Calculated properties

r2SCAN meta-GGA gives Fe8Ga (I4/mmm) a max. atomic moment of 2.78 μB, a magnetization of 2.26 T, an absolute DOS spin polarization at E_F of 41 % and a lowest energy among non-FM spin configurations, referenced to FM of 219 meV per magnetic atom.
r²SCAN+rVV10 gives ThFe2Si (Cmcm) (remark: the magnetic order is undecided) a max. atomic moment of 2.18 μB, a magnetization of 0.00 T and an absolute DOS spin polarization at E_F of 0.00 %.
r²SCAN+U predicts that α-NaFeO₂ has a max. atomic moment of 4.03 μB, a magnetization of 0.00 T and a lowest energy among non-FM spin configurations, referenced to FM of -1 meV per magnetic atom. In the lab, it shows a saturation moment per atom of 1.25 μB (in a saturating field, pulsed-field magnetization to 25 T). In the lab, NaFeO2 (β, Pna21) shows an ordered moment of 4.2 μB (for Fe, 290 K).
r2SCAN meta-GGA predicts that VO2(M1) (P21/c) has a max. atomic moment of 0.86 μB, a magnetization of 0.40 T and a lowest energy among non-FM spin configurations, referenced to FM of 55 meV per magnetic atom.
r²SCANh gives Ag₂Ru₂O₇ (Fd3̄m, no. 227) (remark: the magnetic order is undecided) a max. atomic moment of 1.47 μB and a magnetization of 0.37 T.
r²SCAN+rVV10 gives GdIn₆GaSe₂₀ (P2₁, no. 4) (remark: the magnetic order is undecided) a max. atomic moment of 6.98 μB, a magnetization of 0.10 T and a lowest energy among non-FM spin configurations, referenced to FM of 0.0 meV per magnetic atom.
r²SCAN+U predicts that NiIn₃V₄O₁₆ (C2/m, no. 12) (remark: the magnetic order is undecided) has a max. atomic moment of 1.02 μB, a magnetization of 0.04 T and a lowest energy among non-FM spin configurations, referenced to FM of 0.0 meV per magnetic atom.
r2SCAN meta-GGA predicts that GdTiNbO₆ (P2₁/c, no. 14) (remark: the magnetic order is undecided) has a max. atomic moment of 6.86 μB, a magnetization of 0.00 T and a lowest energy among non-FM spin configurations, referenced to FM of -1 meV per magnetic atom.